When Bi4Se3S3 (space group Pmc21) is calculated with r2SCAN+rVV10, the average second-order on-site IFC of Bi atoms is 90 N/m, the average second-order on-site IFC of Se atoms is 87 N/m and the average second-order on-site IFC of S atoms is 82 N/m.
When LiNbO3-type MnTiO3 is calculated with r2SCAN+U (remark: without LO-TO splitting), the highest phonon wavenumber at q = 0 (without LO–TO splitting) is 773 1/cm. Experimentally, MnTiO3 (ilmenite, R-3) has a highest zone-centre phonon of 684 cm⁻¹ (ceramic, 300 K, Raman spectroscopy).
We ran DFT (r2SCAN) on trigonal Ca3Ga3SbSi2O14 (space group P321, #150) and found that its position of the strongest infrared absorption band is 878 1/cm, its maximum IR mode intensity is 2162 km/mol, its total intensity of the IR-active modes is 14475 km/mol and its highest polar LO phonon frequency is 1037 1/cm.
When monoclinic NiTeO4 (space group P21/c, #14) is calculated with r2SCAN+U, the ΔHf is -1.22 eV per atom.